DFT results

crystal; space group; system; lab value; functional; remark; result
PbRu₂SnO₆; R3; -; -; PBEsol; doubtful; electronic DOS in a window of about ±0.2 eV centered on the Fermi energy 0.301 states/eV per atom
AuCuSn₂; P3̄m1; +3% [0001] uniaxial strain, lateral dimensions fixed; -; LAK; -; calculated bandgap 0.00 eV
ZB InAs; -; -0.75% [111] uniaxial strain; -; GFN1-xTB (tight binding); -; "energy difference ΔE with respect to the unstrained lattice 0.234 meV/atom; applied uniaxial stress (σ > 0 for tension) -0.364 GPa"
CdZn₂S₃; P3m1; -; -; PBEsol; -; mean atomic volume 21.0 Å3/atom
CdTeMoO₆; -; atomically thin sheet; -; LDA; -; electron affinity 5.10 eV
YSc2In2N5; Cm; -; -; LDA; doubtful: it includes the strain energy of another functional's geometry; ΔE relative to the C2/m configuration 7.866 meV/atom
Sc5In2GaN8; Cm; -; -; PBEsol; -; "shortest N–X distance (X in the first shell) 2.166 Å; longest N bond length in the first coordination shell 2.340 Å"
rhombohedral In₂O₃; -; at a pressure of 2 GPa; In2O3 (R-3c) at ambient pressure: volume 12.61 Å³/atom (diffraction); MACE-MPA-0 (machine-learned potential); -; mean atomic volume 13.1 Å3/atom
SrLa₂P₂Cl₂; Cc; +1% isotropic strain within the (001) plane; -; WC; -; calculated bandgap 1.03 eV
Pd₂HgCoO₄; C2/m; -; -; revTPSS; doubtful: it includes the strain energy of another functional's geometry; E_f -0.37 eV atom⁻¹
SrAl2NbO6; I-42m; -; -; LAK; doubtful: it includes the strain energy of another functional's geometry; E_f -2.95 eV atom⁻¹
AlB₅As₆; P6̄2m; -; -; HSE03; -; calculated minimum direct band gap 0.952 eV